First-principles data

PET-OMat-S (machine-learned potential) run on gallium aluminum nitride GaAl2N3 (space group No. 36), Hg_{Ga} center, 1 in 4 finished: substitutional energy = 5.03 eV
SevenNet-0 (machine-learned potential) run on hafnium zirconium tin oxide HfZr2SnO8 (space group No. 111) finished: ΔH_f = -2.94 eV atom⁻¹
DFT (PBE) run on Cs3Rb3Cl3I2Br (space group No. 35) (remark: doubtful: it includes the strain energy of another functional's geometry) finished: ΔH_f = -1.76 eV atom⁻¹
RPBE+D3 run on ordered Sn0.25Ge0.25Si0.5O2 (space group No. 35), neutral Va_{O} center (next to 1 Ge and 2 Si), 24-atom cell, from the pure elements (remark: doubtful: it includes the strain energy of another functional's geometry) finished: E_form = 4.28 eV
r2SCAN+rVV10 run on (100)-oriented HInO2 surface (space group No. 31), 16.7 Å film finished: theoretical smallest valence-to-conduction band gap at the same k-point = 2.291 eV [experiment: HInO2 (Pmn21): optical gap = 3.7 eV (at an unstated temperature, by diffuse reflectance, on a powder)]
DFT (PBE) run on silver lead oxide Ag5Pb2O6 (space group No. 162), neutral Va_{O} center, 26-atom cell finished: density of states N(E) averaged over approximately E_F ± 0.4 eV = 0.176 states/eV per atom
DFT-LDA run on MnP-type PtGe (space group Pnma), (001) surface, 9.1 Å film finished: density of states N(E) averaged over approximately E_F ± 0.2 eV = 0.444 states/eV per atom
rev-vdW-DF2 run on InAlBAs3 (space group No. 156), Cd_{In} center, 1 in 4 finished: density of states N(E) averaged over approximately E_F ± 0.4 eV = 0.108 states/eV per atom
DFT (PBEsol) run on Ge3SiO8 (space group P2/m) finished: average nearest-neighbor distance around Ge (CN = 6) = 1.892 Å
DFT (PBEsol) run on (100)-oriented Cd2ZnS2Se surface (space group No. 119), 8.1 Å film finished: ionization energy = 5.72 eV
DFT-LDA run on (11-20)-oriented Hg2AsI surface (space group No. 160), 6.7 Å film finished: theoretical bandgap energy = 1.43 eV
DFT (PBEsol) run on (110)-oriented marcasite iron ditelluride surface, 11.9 Å film (remark: doubtful) finished: vacuum work function = 4.78 eV
DFT-LDA run on rutile GeO2 (space group P42/mnm), (110) surface, 12.7 Å film finished: ionization energy = 8.22 eV
PBEsol+D3(BJ) run on ordered Na2Si0.5Ge0.5S3 (space group No. 8) finished: hole effective mass (harmonic mean over directions) = 1.531 m₀
DFT (PBE) run on WC-type tantalum carbide (space group No. 187) finished: density of states N(E) averaged over approximately E_F ± 0.2 eV = 0.806 states/eV per atom, mean carrier speed at the Fermi energy = 3.749 10⁵ m/s
AM05 run on titanium disilicide (TiSi2), (010)-cut slab, about 8 Å thick, with Ge for the outermost Si finished: density of states N(E) averaged over approximately E_F ± 0.2 eV = 0.557 states/eV per atom
DFT (PBEsol) run on Li2MgPb intermetallic (space group No. 225), neutral Va_{Pb} center, 32-atom cell, from the pure elements (remark: doubtful) finished: E_form = 1.84 eV
PET-OMAD-S (machine-learned potential) run on magnesium gallium aluminum selenide MgGaAlSe4 (space group No. 82), neutral Se_{Mg} center, 35-atom cell, from the pure elements finished: E_form = 3.71 eV
PET-OMat-S (machine-learned potential) run on cobalt nickel silicide CoNiSi4 (space group No. 12), (001) face, 19.3 Å film finished: surface energy per unit area = 1.60 J/m²
optB88-vdW run on cubic CsSnI3 (space group Pm-3m) finished: volume = 50.1 Å³/atom [experiment: CsSnI3 (Pnma): volume = 43.59 Å³/atom (300 K, diffraction)]
vdW-DF-C09 run on Si5GeSn4 (space group Cm) finished: ΔH_f = 0.12 eV atom⁻¹
BLYP run on tungsten iridium oxide WIrO4 (space group No. 65), (100) face, 9.9 Å film (remark: doubtful: it includes the strain energy of another functional's geometry) finished: surface energy per unit area = 1.54 J/m²
DFT (PBE) run on cobalt nickel silicide CoNi3Si8 (space group No. 65), neutral Va_{Ni} center (site 2 of 2), 24-atom cell finished: density of states N(E) averaged over approximately E_F ± 0.4 eV = 0.272 states/eV per atom
DFT (PBEsol) run on scandium gallium aluminum nitride ScGaAlN3 (space group No. 107), Hg_{Al} center, under -2% of biaxial strain in the (001) plane, 1 in 5 (remark: doubtful: the moment doesn't fit the electron count, so bands are partly filled on this k-mesh) finished: theoretical widest band gap in the vicinity of the Fermi level = 0.703 eV, theoretical HOMO-LUMO energy gap ΔE_HL = 0.000 eV